With CAM-B3LYP, we obtain for ScSI in Pmmn (on the r2SCAN+rVV10 structure) a calculated minimum direct band gap of 5.44 eV.
Calculations on brannerite-type MgV2O6 in C2/m with PBE+D3 yield a calculated minimum direct band gap of 2.67 eV.
As measured, CuSbS2 (Pnma) has a smallest direct gap of 1.45 eV (powder, diffuse reflectance). Calculations on chalcostibite copper antimony disulfide (on the r2SCAN+rVV10 structure) with PBE0 yield a calculated minimum direct band gap of 2.33 eV.
With r2SCAN0, we obtain for hexagonal phosphorus pentoxide a calculated minimum direct band gap of 9.37 eV.